Sr2Ca2Bi2S in I4/mmm, -1.5% uniaxial strain along [001]; HSE06; a-axis length 5.240 Å; unit-cell parameter c 17.16 Å; crystal density 4.973 g/cm3; ⟨d_NN⟩ 2.930 Å; smallest first-neighbour distance of bismuth 3.338 Å; longest Bi bond length in the first coordination shell 3.778 Å
SrVF6 in R-3m, on the lattice of BaVF6; PBEsol; magnetic moment 0.12 μ_B/atom
ordered In0.25Al0.75Sb in Cm; r2SCAN+D4; V/N 30.5 Å^3/atom
Ti4ZrRh in P4/mmm, on the lattice of Hf4ZrRh; PBEsol+SOC; calculated E_gap 0.00 eV
Y2CuAgSn in Amm2; HSE06 (remark: without LO-TO splitting); ω_max(Γ) 182 1/cm
beta-MoGe2 in I4/mmm, +0.8% uniaxial strain along [001]; r2SCAN; V/N 15.1 Å^3/atom; vs experiment: unstrained MoGe2 (Pnma): volume = 15.65 Å³/atom (diffraction)
TaCuPtPd in I-4m2; HSE06; enthalpy of formation -0.46 eV atom⁻¹
NiCu2Zn in Fm-3m; optB88-vdW (remark: without LO-TO splitting); ω_max(Γ) 237 1/cm
SnS2 in Fd-3m, +5.4% shear strain between [001] and [110]; HSE06; calculated E_gap 1.87 eV; vs experiment: unstrained SnS2 (CdI2 type, P-3m1): band gap = 2.21 eV (single crystal, 300 K, indirect, allowed transitions, optical absorption)
Cu2ZrTe3 in C2/m; PBEsol; density of electronic states g(E) within roughly 0.4 eV on either side of the Fermi level 0.156 states/eV per atom
Mg3Zn3S4Te2 in P3m1; PBEsol; G_Hill 17.87 GPa; aggregate Young's modulus Y (VRH) 48.30 GPa; second-order elastic constant C11 81.62 GPa; second-order elastic constant C12 40.49 GPa; second-order elastic constant C13 34.66 GPa; second-order elastic constant C33 106.8 GPa
ZnY2GeO6 in R-3; GW (G₀W₀@r2SCAN); calculated E_gap 6.06 eV
TiRhCu2 in I4/mmm; OFR2; enthalpy of formation -0.39 eV atom⁻¹
Cd4Hg2S3TeSe2 in Cm, -2.4% biaxial strain in the (001) plane; HISS; calculated E_gap 0.96 eV
Ba2AlTaO6 in Fm-3m; r2SCAN+rVV10; enthalpy of formation -3.38 eV atom⁻¹
BaPdAlSi2 in I-4m2; LDA; density of electronic states g(E) within roughly 0.2 eV on either side of the Fermi level 0.260 states/eV per atom
Hg4Br5ClI2 in Fmm2; r2SCAN+D4 (remark: doubtful: it includes the strain energy of another functional's geometry); enthalpy of formation -0.65 eV atom⁻¹
Sc2MoN4 in Fddd; PBEsol; hole effective mass (harmonic mean over directions) 0.889 mₑ; G_Hill 57.89 GPa; aggregate Young's modulus Y (VRH) 154.1 GPa; max. Γ phonon freq. (computed cell) 903.3 1/cm; Poisson's ratio ν_H in the Hill approximation 0.331; isotropic aggregate V_P 7.079 km/s
ScBi3S6 in R-3; SOGGA; electron band mass 0.41 mₑ
Rb4Br2IClF4 in Amm2; PBEsol+D3 (remark: doubtful: it includes the strain energy of another functional's geometry); enthalpy of formation -1.98 eV atom⁻¹
Mg7Ga in Fm-3m; HSE06 (remark: doubtful: it includes the strain energy of another functional's geometry); enthalpy of formation -0.01 eV atom⁻¹
PbCd3Se4 in Cm; r2SCAN; hole effective mass (harmonic mean over directions) 0.734 mₑ
InGa2AsNSb in P1; TPSS (remark: doubtful: it includes the strain energy of another functional's geometry); ΔE_mix vs. Cm InGa2As2Sb and Cm InGa2N2Sb 11.71 meV/atom
Au2InAlS2Se2 in C2, -1% biaxial strain in the (010) plane; PBEsol (remark: without LO-TO splitting); ω_max(Γ) 454 1/cm
Ba2SeH2 in I4/mmm, -0.5% biaxial strain in the (100) plane; HSE06; V/N 24.1 Å^3/atom
Hf2SSe3 in P-3m1; LDA; calculated smallest valence-to-conduction band gap at the same k-point 0.554 eV; vs experiment: Hf2SSe3 (alloy, P-3m1): band gap = 1.35 eV (300 K, optical absorption edge)
HfSn3SSe7 in P3m1, -2.4% biaxial strain in the (0001) plane; r2SCAN+D3(BJ); V/N 24.8 Å^3/atom
MnCo in Pmma; r2SCAN; lowest zone-centre optic mode frequency (negative when imaginary) 157.0 1/cm
Pb2CuO2F2 in I4/mmm; r2SCAN+rVV10; V/N 14.4 Å^3/atom
tetragonal SiS2; TASK; calculated E_gap 4.29 eV
ordered Mo0.625W0.375 in P4/mmm, on the lattice of Ta5W3; HSE06; calculated E_gap 0.00 eV
TiTaRe2 in Pmmm; HSE06; density of electronic states g(E) within roughly 0.2 eV on either side of the Fermi level 0.397 states/eV per atom; mean Fermi velocity ⟨v_F⟩ 6.816 10⁵ m/s; G_Hill 119.7 GPa; aggregate Young's modulus Y (VRH) 313.9 GPa; Poisson's ratio ν_H in the Hill approximation 0.312; isotropic aggregate V_P 5.211 km/s